Simulation summary

When LaVO3 (distorted perovskite, Pnma) is measured, the ordered moment is 1.3 μB (for V, neutron scattering). When LaVO3 [Pnma] (spins ferromagnetic) is calculated with PBEsol, the mean density of states in a window of roughly ±0.4 eV centred on E_F is 0.500 states/eV per atom, the spin polarization around the Fermi energy is 93.54 % and the max. atomic spin moment m_s is 1.437 μ_B.